Simulation summary

Within rev-vdW-DF2, trigonal PtTe$_2$ in P$\bar{3}$m1, no. 164 is found to have a volume of 26.3 Å³/atom. In experiments on it, the volume is 24.43 Å³/atom (diffraction).
Within DFT-PBEsol, orthorhombic Li$_3$TaAs$_2$Cl$_2$ in Fmm2, no. 42 (at 3 GPa) is found to have a volume of 16.8 Å³/atom.